{"compound": "Rb₃SF", "space_group": "Pm3̄m", "method": "HSE06", "bulk modulus [GPa]": 22}
{"compound": "ordered In₀.₅Al₀.₅S", "space_group": "Ima2", "system": "(010) surface, t_film = 18.0 Å", "method": "mBEEF", "theoretical VBM–CBM gap [eV]": 1.63}
{"compound": "PtSe₂Br₂", "system": "V_Br⁰ in a sheet, 20-atom cell, chemical potentials of the pure elements", "method": "MACE-MPA-0+D3(BJ) (machine-learned potential)", "ΔE_f [eV]": 1.39}
{"compound": "TiSi₃C₄", "space_group": "Amm2", "system": "V_Si⁰ (site 1 of 2), 64-atom cell, chemical potentials of the pure elements", "method": "PET-OMat-S (machine-learned potential)", "ΔE_f [eV]": 2.90}
{"compound": "Li6PO5Br", "space_group": "F-43m", "method": "PBE0-1/3", "theoretical largest energy gap near the Fermi level [eV]": 8.574, "theoretical ε(lowest unoccupied) − ε(highest occupied) [eV]": 8.574}
{"compound": "Rb2RuCl4Br2", "space_group": "I4/mmm", "system": "(100) surface, 14.2 Å film", "method": "HSE06", "net spin moment [μB per atom]": 0.22}
{"compound": "PdNi4Cu4", "space_group": "I4/mmm", "system": "(001) surface, 5.3 Å film", "method": "HSEsol", "work function Φ [eV]": 4.42}
{"compound": "In₆Ag₃Ba₂", "space_group": "P6̄2m", "system": "(101̄0) surface, t_film = 7.4 Å", "method": "HSE06", "work function Φ [eV]": 2.94}
{"compound": "tetragonal zircon BiVO4", "space_group": "I41/amd", "method": "HSE06", "theoretical largest energy gap near the Fermi level [eV]": 3.698, "theoretical ε(lowest unoccupied) − ε(highest occupied) [eV]": 3.698}
{"compound": "Pt2S3Se", "system": "Cl substituting for S (site 3 of 3) in a sheet, 1 in 18", "method": "r²SCAN+D3(BJ)", "substitutional energy [eV]": 0.77}
{"compound": "Cu₂Ni₂Ru", "space_group": "R3̄m", "method": "SevenNet-0 (machine-learned potential)", "lowest q = 0 optical phonon frequency ν_opt (minus sign if imaginary) [1/cm]": 60.66}
{"compound": "ZrCuTlSe₃", "space_group": "Cmcm", "system": "(110) surface, t_film = 7.4 Å", "method": "r²SCAN", "IP [eV]": 5.28}
{"compound": "Ga3NPSb", "space_group": "P3m1", "system": "(11-20) surface, 5.6 Å film", "method": "v2-sregTM", "IP [eV]": 4.96}
{"compound": "RbIO2F2", "space_group": "Pca21", "method": "HSE06", "cell parameter a [Å]": 8.705, "cell length b [Å]": 6.213, "cell length c [Å]": 8.784, "experimental value": "a = 8.567 Å (on the paper's own axes)"}
{"compound": "Au₇Mn", "space_group": "I4/mmm", "system": "Mn_Au⁰ (site 2 of 3), 32-atom simulation cell, Au-rich chemical potentials", "method": "SOGGA", "remark": "doubtful: it includes the strain energy of another functional's geometry", "ΔE_f [eV]": 0.01}
{"compound": "CoNi6Sb", "space_group": "P4/mmm", "system": "neutral Ni vacancy (next to 4 Co and 8 Ni), 32-atom cell, from the pure elements", "method": "r²SCAN", "ΔE_f [eV]": 2.00}
{"compound": "AlB2-type WB₂", "method": "PBEsol", "atomic volume [Å^3/atom]": 8.7, "experimental value": "volume = 8.03 Å³/atom (diffraction)"}
{"compound": "In₃Te", "space_group": "R3̄m", "system": "Hᵢ⁰, 28-atom cell, chemical potentials of the pure elements", "method": "LDA", "ΔE_f [eV]": 0.75}
{"compound": "Zn₂AgPd", "space_group": "Fm3̄m", "system": "(110) surface, t_film = 8.7 Å", "method": "r²SCAN", "theoretical VBM–CBM gap [eV]": 0.00}
{"compound": "Pd₁₃W₃", "space_group": "Amm2", "system": "Hf_W (next to 11 Pd and 1 W), 1/6 substitution", "method": "optB88-vdW", "remark": "doubtful: it includes the strain energy of another functional's geometry", "substitutional energy [eV]": -2.93}
{"compound": "SnCoLi₂S₄", "space_group": "Pc", "method": "r²SCAN+rVV10", "largest atomic spin magnetic moment [μ_B]": 2.462}
{"compound": "CrLi₂NaO₄", "space_group": "I4̄2m", "system": "(100) surface, t_film = 7.5 Å", "method": "PBEsol", "work function Φ [eV]": 4.22}
{"compound": "ordered AgAl₀.₅Ga₀.₅STe", "space_group": "C2", "method": "r²SCAN", "remark": "doubtful: two programs disagree under PBEsol", "directionally averaged hole effective mass (harmonic mean) [m_e]": 0.554}
{"compound": "ZrNi4In", "space_group": "F-43m", "system": "Pd substituting for Ni, 1 in 16", "method": "LDA", "density of electronic states g(E) within roughly 0.4 eV on either side of the Fermi level [states/eV per atom]": 0.832}
{"compound": "ordered CaMg₀.₂₅Zn₀.₇₅", "space_group": "I4/mmm", "method": "MACE-MPA-0 (machine-learned potential)", "heat of formation [eV per atom]": -0.19}
{"compound": "Na2CoSe2", "space_group": "Ibam", "system": "Cr substituting for Co, 1 in 6", "method": "HSE06", "remark": "not the ground state", "total magnetization of the cell [μ_B]": 19, "largest atomic spin magnetic moment [μ_B]": 3.295}
{"compound": "SnZnO₃", "space_group": "Pnc2", "system": "Sn_Zn⁰, 40-atom cell, chemical potentials of the pure elements", "method": "MACE-MPA-0+D3(BJ) (machine-learned potential)", "ΔE_f [eV]": 0.52}
{"compound": "AlPt₅Si", "space_group": "P4/mmm", "system": "Ga_Al, 1/4 substitution", "method": "PET-MAD-S 1.6 (machine-learned potential)", "substitutional energy [eV]": 1.11}
{"compound": "AlB2N3", "space_group": "Pm", "system": "neutral Al vacancy (site 1 of 2), 48-atom cell", "method": "r²SCAN+D4", "total magnetization of the cell [μ_B]": 3.001, "largest atomic spin magnetic moment [μ_B]": 0.598}
{"compound": "Sn₂RbKS₂O", "space_group": "C2/m", "method": "HSE06", "heat of formation [eV per atom]": -0.99}
{"compound": "BiCaS₂Cl", "space_group": "C2/m", "system": "Ge_Bi, 1/6 substitution", "method": "r²SCAN", "substitutional energy [eV]": 1.19}
{"compound": "YPd4Sb2", "space_group": "P42/mnm", "method": "SevenNet-0 (machine-learned potential)", "bulk modulus [GPa]": 120}